La4CuTi2O11 in P4/mmm | DFT-HSE06 | maximum on-site magnetic moment 0.68 Bohr magnetons | saturation magnetic polarisation Js 0.00 T | ferromagnetic stabilization energy relative to the lowest competing magnetic order -195 meV per magnetic atom
Mn3B4 in Immm | DFT-r2SCAN | maximum on-site magnetic moment 2.45 Bohr magnetons | saturation magnetic polarisation Js 1.44 T | absolute spin polarisation at the Fermi level 15 % | ferromagnetic stabilization energy relative to the lowest competing magnetic order 34 meV per magnetic atom; vs observed: ordered moment = 0.44 μB (powder, for Mn, Mn at 4(g) site, neutron diffraction)
ScCo4Al8 in I4/mmm | DFT-r2SCAN (remark: the magnetic order is undecided) | maximum on-site magnetic moment 0.71 Bohr magnetons | saturation magnetic polarisation Js 0.00 T | absolute spin polarisation at the Fermi level 0.00 % | ferromagnetic stabilization energy relative to the lowest competing magnetic order -2 meV per magnetic atom
MnF in P-4m2 | r²SCAN+U+rVV10 | maximum on-site magnetic moment 4.13 Bohr magnetons | saturation magnetic polarisation Js 0.00 T | absolute spin polarisation at the Fermi level 0.00 % | ferromagnetic stabilization energy relative to the lowest competing magnetic order -46 meV per magnetic atom
FeRhAl2 in P-3m1 | DFT-r2SCAN (remark: the magnetic order is undecided) | maximum on-site magnetic moment 2.69 Bohr magnetons | saturation magnetic polarisation Js 0.53 T | absolute spin polarisation at the Fermi level 25 % | ferromagnetic stabilization energy relative to the lowest competing magnetic order 3 meV per magnetic atom
Mn2Al in I4/mmm | DFT-r2SCAN | maximum on-site magnetic moment 3.12 Bohr magnetons | saturation magnetic polarisation Js 0.00 T | absolute spin polarisation at the Fermi level 0.00 % | ferromagnetic stabilization energy relative to the lowest competing magnetic order -41 meV per magnetic atom
Zr3CoZn in Cmcm | DFT-r2SCAN | maximum on-site magnetic moment 1.18 Bohr magnetons | saturation magnetic polarisation Js 0.15 T | absolute spin polarisation at the Fermi level 26 % | ferromagnetic stabilization energy relative to the lowest competing magnetic order 34 meV per magnetic atom
Ca3MoO5 in P3 | DFT-r2SCAN | maximum on-site magnetic moment 1.03 Bohr magnetons | saturation magnetic polarisation Js 0.00 T | ferromagnetic stabilization energy relative to the lowest competing magnetic order -10 meV per magnetic atom
CuCdO2 in I4_1/amd | DFT-r2SCAN | maximum on-site magnetic moment 0.61 Bohr magnetons | saturation magnetic polarisation Js 0.00 T | ferromagnetic stabilization energy relative to the lowest competing magnetic order -30 meV per magnetic atom
Co2B in Fddd | DFT-r2SCAN | maximum on-site magnetic moment 1.47 Bohr magnetons | saturation magnetic polarisation Js 1.24 T | absolute spin polarisation at the Fermi level 59 % | ferromagnetic stabilization energy relative to the lowest competing magnetic order 61 meV per magnetic atom; vs observed: Co2B (Al2Cu type, I4/mcm): saturation moment per atom = 0.507 μB (bulk magnetic measurements); Co2B (I4/mcm): ordered moment = 0.764 μB (for Co, saturation magnetization)
Tb3Fe2Si3 in Cmcm | DFT-r2SCAN (remark: 4f moments left out) | maximum on-site magnetic moment 2.46 Bohr magnetons | saturation magnetic polarisation Js 0.00 T | absolute spin polarisation at the Fermi level 0.00 % | ferromagnetic stabilization energy relative to the lowest competing magnetic order -52 meV per magnetic atom
CuAlN2 in I-42d | r²SCAN+rVV10 | maximum on-site magnetic moment 0.32 Bohr magnetons | saturation magnetic polarisation Js 0.00 T | ferromagnetic stabilization energy relative to the lowest competing magnetic order -6 meV per magnetic atom
Fe2CoNi in P4/mmm | DFT-r2SCAN | maximum on-site magnetic moment 3.11 Bohr magnetons | saturation magnetic polarisation Js 2.21 T | absolute spin polarisation at the Fermi level 75 % | ferromagnetic stabilization energy relative to the lowest competing magnetic order 45 meV per magnetic atom
BiFeO3 in P2_1 | DFT-HSE06 | maximum on-site magnetic moment 3.96 Bohr magnetons | saturation magnetic polarisation Js 0.00 T; vs observed: BiFeO3 (R3c): ordered moment = 3.8 μB (for Fe, approximate); BiFeO3 (rhombohedral, R3c): saturation magnetisation = 0.00616 T (film, weak ferromagnetism, from M-H loop)
Cu3SnO4 in C2/m | r²SCAN+rVV10 | maximum on-site magnetic moment 0.62 Bohr magnetons | saturation magnetic polarisation Js 0.00 T | ferromagnetic stabilization energy relative to the lowest competing magnetic order -7.5 meV per magnetic atom
Ga3CrTe6 in Cm | r²SCAN+rVV10 | maximum on-site magnetic moment 3.21 Bohr magnetons | saturation magnetic polarisation Js 0.11 T | ferromagnetic stabilization energy relative to the lowest competing magnetic order 2 meV per magnetic atom
AlRuO3 in P2_1/c | DFT-r2SCAN | maximum on-site magnetic moment 0.87 Bohr magnetons | saturation magnetic polarisation Js 0.00 T | absolute spin polarisation at the Fermi level 0.00 %
Ni2Pd7Sb in P4/nmm | DFT-r2SCAN (remark: the magnetic order is undecided) | maximum on-site magnetic moment 1.03 Bohr magnetons | saturation magnetic polarisation Js 0.21 T | absolute spin polarisation at the Fermi level 56 % | ferromagnetic stabilization energy relative to the lowest competing magnetic order 0.0 meV per magnetic atom
NiMnO3 in R3c | r²SCAN+U | maximum on-site magnetic moment 2.62 Bohr magnetons | saturation magnetic polarisation Js 0.25 T | ferromagnetic stabilization energy relative to the lowest competing magnetic order -33 meV per magnetic atom; vs observed: NiMnO3 (R-3): ordered moment = 2.2 μB (for Mn, neutron diffraction); NiMnO3 (ilmenite, R-3): saturation magnetisation = 0.126 T (298 K)
Y5N4 in R-3m | DFT-r2SCAN | maximum on-site magnetic moment 0.23 Bohr magnetons | saturation magnetic polarisation Js 0.00 T | absolute spin polarisation at the Fermi level 0.00 %
Fe5Pd in P4/nmm | DFT-r2SCAN (remark: the magnetic order is undecided) | maximum on-site magnetic moment 3.16 Bohr magnetons | saturation magnetic polarisation Js 0.00 T | absolute spin polarisation at the Fermi level 0.00 % | ferromagnetic stabilization energy relative to the lowest competing magnetic order -2 meV per magnetic atom
Lu2Mn2O5 in Pnnm | r²SCAN+U | maximum on-site magnetic moment 4.07 Bohr magnetons | saturation magnetic polarisation Js 0.00 T | ferromagnetic stabilization energy relative to the lowest competing magnetic order -59.6 meV per magnetic atom
Y2NbS5 in P1 | r²SCAN+rVV10 (remark: the magnetic order is undecided) | maximum on-site magnetic moment 0.66 Bohr magnetons | saturation magnetic polarisation Js 0.01 T | absolute spin polarisation at the Fermi level 10 % | ferromagnetic stabilization energy relative to the lowest competing magnetic order 0.0 meV per magnetic atom
FeVS2Cl2 in Cc | r²SCAN+D4 | maximum on-site magnetic moment 3.49 Bohr magnetons | saturation magnetic polarisation Js 0.00 T | ferromagnetic stabilization energy relative to the lowest competing magnetic order -134 meV per magnetic atom
K3LiMg2Mn2Zn7P8Te in Cm | DFT-r2SCAN | maximum on-site magnetic moment 4.02 Bohr magnetons | saturation magnetic polarisation Js 0.00 T | ferromagnetic stabilization energy relative to the lowest competing magnetic order -97 meV per magnetic atom
TaVNi4 in P4/mmm | DFT-r2SCAN (remark: the magnetic order is undecided) | maximum on-site magnetic moment 0.34 Bohr magnetons | saturation magnetic polarisation Js 0.00 T | absolute spin polarisation at the Fermi level 0.00 % | ferromagnetic stabilization energy relative to the lowest competing magnetic order -2 meV per magnetic atom
TiRuTeO7 in C2 | r²SCAN+rVV10 | maximum on-site magnetic moment 0.99 Bohr magnetons | saturation magnetic polarisation Js 0.00 T
CuRuO2 in P2_1/m | r²SCAN+U | maximum on-site magnetic moment 0.64 Bohr magnetons | saturation magnetic polarisation Js 0.00 T | ferromagnetic stabilization energy relative to the lowest competing magnetic order -1 meV per magnetic atom
Mg2WFe in F-43m | DFT-r2SCAN | maximum on-site magnetic moment 2.39 Bohr magnetons | saturation magnetic polarisation Js 0.00 T | absolute spin polarisation at the Fermi level 0.00 %
alpha-Cu3V2O8 in P-1 | r²SCAN+U | maximum on-site magnetic moment 0.72 Bohr magnetons | saturation magnetic polarisation Js 0.00 T | ferromagnetic stabilization energy relative to the lowest competing magnetic order -5 meV per magnetic atom
WO2 in Pbcn | r²SCAN+U | maximum on-site magnetic moment 1.00 Bohr magnetons | saturation magnetic polarisation Js 0.67 T | ferromagnetic stabilization energy relative to the lowest competing magnetic order 5 meV per magnetic atom
MnHf3N3 in P4/nmm | DFT-r2SCAN | maximum on-site magnetic moment 2.86 Bohr magnetons | saturation magnetic polarisation Js 0.00 T | absolute spin polarisation at the Fermi level 0.00 % | ferromagnetic stabilization energy relative to the lowest competing magnetic order -11 meV per magnetic atom